When Cu4Zn2SiGeO4Te4 (space group Amm2) is calculated with r2SCAN meta-GGA, the formation energy per atom is -0.58 eV per atom.
When CH3F2NOS (space group P-1) (at 1 GPa) is calculated with HSE06+D3(BJ), the calculated E<sub>g</sub> is 6.78 eV.
When Hf<sub>5</sub>Ag<sub>3</sub> (space group P4/mmm) is calculated with DFT (PBEsol), the near-Fermi-level density of states (DOS, window half-width ≈ 0.2 eV) is 0.636 states/eV per atom.
We ran DFT (PBEsol) on HfZrGa<sub>2</sub> (space group C2) and found that its formation energy per atom is -0.63 eV per atom.
We ran HSE06 hybrid DFT on LAO (space group P2<sub>1</sub>/m) and found that its avg. NN distance at the La site (6 neighbors) is 2.465 Å.
We ran r2SCAN meta-GGA on Sr<sub>2</sub>V<sub>2</sub>O<sub>5</sub> (space group Pmmm) and found that its near-Fermi-level density of states (DOS, window half-width ≈ 0.2 eV) is 0.293 states/eV per atom, its spin polarisation in the vicinity of the Fermi level is 81.61 % and its largest on-site spin moment is 1.117 μ_B.
We ran DFT (PBEsol) on nickel (space group Im-3m) and found that its near-Fermi-level density of states (DOS, window half-width ≈ 0.2 eV) is 1.867 states/eV per atom, its mean magnitude of the group velocity on the Fermi surface is 2.413 10⁵ m/s, its spin polarisation in the vicinity of the Fermi level is -65.60 % and its largest on-site spin moment is 0.579 μ_B. In experiments on Ni (Fm-3m), the ordered moment is 0.62 μB (for Ni, neutron scattering).
We ran DFT (PBEsol) on chalcopyrite CuInS2 (space group I-42d) and found that its bulk modulus B is 76 GPa. Experimentally, it has a bulk modulus of 75 GPa.
We ran DFT (PBEsol) on PbSnSeTe (space group P4mm) (-3% uniaxial strain along [001]) (remark: doubtful) and found that its strain energy is 9.769 meV/atom.
We ran DFT-LDA on NaC<sub>9</sub>H<sub>7</sub>O<sub>7</sub> (space group P-1) (-0.5% uniaxial strain along [001]) (remark: doubtful) and found that its direction-averaged hole mass m<sub>h</sub> (harmonic mean) is 2.700 m_0.
When MgCdRh<sub>8</sub>Zn<sub>4</sub>Si<sub>2</sub> (space group I4/mmm) is calculated with r2SCAN meta-GGA, the bulk modulus B is 192 GPa.
We ran rVV10 on Si<sub>3</sub>H<sub>10</sub>Cl<sub>2</sub>N<sub>2</sub>O<sub>4</sub> (space group P-1) (remark: doubtful) and found that its direction-averaged hole mass m<sub>h</sub> (harmonic mean) is 3.993 m_0.
When CoNi<sub>3</sub>Cu<sub>2</sub> (space group P-3m1) is calculated with r2SCAN meta-GGA, the formation energy per atom is 0.05 eV per atom.
We ran HSE06 hybrid DFT on BeCdHgSe3 (space group P3m1) (+0.5% biaxial strain in the (0001) plane) and found that its ε<sub>zz</sub> (z normal to the (0001) plane) is -0.346 %.
When MoW2Se3Te3 (space group P3m1) (at 1 GPa) is calculated with r2SCAN+rVV10, the calculated E<sub>g</sub> is 0.00 eV.
We ran AM05 on HNiOF (space group R3m) (spins up-up-down-down) and found that its largest on-site spin moment is 1.520 μ_B and its energy relative to the FM-initialized state is 17.81 meV per Ni atom.